DFT results

VPd2 (C2/m); SevenNet-0 (machine-learned potential); mean atomic volume 14.6 A^3/atom; vs experimental value: VPd2 (Immm): volume = 14.18 Å³/atom (diffraction)
CsS (P-62m); PET-OMAD-S (machine-learned potential); mean atomic volume 37.9 A^3/atom; vs experimental value: CsS (Immm): volume = 43.97 Å³/atom (diffraction)
ZnHg3Te4 (P-43m); DFT-PBEsol; mean atomic volume 32.7 A^3/atom
K3Ag3As2 (R-3m); hybrid DFT (HSE06); mean atomic volume 28.5 A^3/atom; vs experimental value: volume = 27.64 Å³/atom (diffraction)
Z-phase TaCrN; PET-OMat-S (machine-learned potential); mean atomic volume 11.2 A^3/atom
2H-WS2 (P63/mmc); PET-OMat-S+D3(BJ) (machine-learned potential); mean atomic volume 17.6 A^3/atom; vs experimental value: volume = 17.68 Å³/atom (diffraction)
K2CdSnS4 (I-42m); DFT (r2SCAN); mean atomic volume 25.7 A^3/atom
MgScPtAu (F-43m); DFT-PBEsol; mean atomic volume 17.2 A^3/atom
Zr5TaZn4 (P4/mmm); MACE-MPA-0 (machine-learned potential); mean atomic volume 19.1 A^3/atom
Be2AsN3 (Cmc2_1); PET-OMat-S (machine-learned potential); mean atomic volume 8.8 A^3/atom
In2Ga2S3Se (Cm); rev-vdW-DF2; mean atomic volume 25.1 A^3/atom
Mg2Cd2Hg4TeSe7 (I4mm); PET-OMat-S (machine-learned potential); mean atomic volume 24.3 A^3/atom
Sc2S2Se (Immm); hybrid DFT (HSE06); mean atomic volume 22.8 A^3/atom
Zr4MoGe3 (I4/mcm); PET-OMat-S (machine-learned potential); mean atomic volume 18.6 A^3/atom
CoCrO4 (Cmcm); PET-OMat-S (machine-learned potential); mean atomic volume 12.4 A^3/atom; vs experimental value: volume = 11.92 Å³/atom (diffraction)
rhombohedral LiNbO3 (R3c); DFT-PBEsol; mean atomic volume 10.5 A^3/atom; vs experimental value: volume = 10.62 Å³/atom (293 K, diffraction)